gadolinium sulfofluoride (P4/nmm) by r²SCAN → computed least direct gap 1.74 eV [lab value: band gap 2.53 eV (optical absorption edge)]
C15 LaNi2 by GGA-PBE → volume 16.7 Å³ per atom [lab value: volume 16.56 Å³/atom (diffraction)]
Ta3Ni3IrB2 (Amm2) by GGA-PBE → net moment 0.00 μB per atom
BiTaSe3 (Pma2) by GGA-PBE → net moment 0.00 μB per atom
KRuO3 (Pn-3) by r²SCAN → largest atomic moment 1.36 μB, magnetisation 0.00 T, lead of parallel spins over the best other order -152 meV per magnetic atom
B2 ScCd (Pm-3m) by GGA-PBE → energy of formation -0.30 eV per atom
c-sodium tetraselenophosphate by GW (G0W0@r²SCAN) → computed band gap 2.96 eV
double perovskite Ba2LuSbO6 by HSE → energy of formation -2.75 eV per atom